NdAlGe (space group No. 109) was studied in r²SCAN+D3, where its longitudinal acoustic velocity (vL) equals 5.22 km s⁻¹, its transverse acoustic velocity equals 3.16 km s⁻¹ and its Debye characteristic temperature equals 370 K.

In the lab, ReSi1.75 (alloy, triclinic, P1) shows a smallest direct gap of 0.36 eV (298 K, optical measurements). Re4Si7 (space group No. 8) was studied in B3LYP, where its calculated smallest valence-to-conduction band separation at the same k-point equals 0.99 eV.

In the lab, NdScO3 (Pnma) shows a band gap of 5.52 eV (film, ellipsometry). Within B3LYP, perovskite NdScO3 (remark: 4f levels left out) is found to have a calculated band gap of 6.37 eV.

Experimentally, Cu12Sb4S13 (I-43m) has a volume of 19.00 Å³/atom (295 K, diffraction). Cu12Sb4S13 (space group No. 217) was studied in LDA, where its V/N equals 17.6 Å³/atom.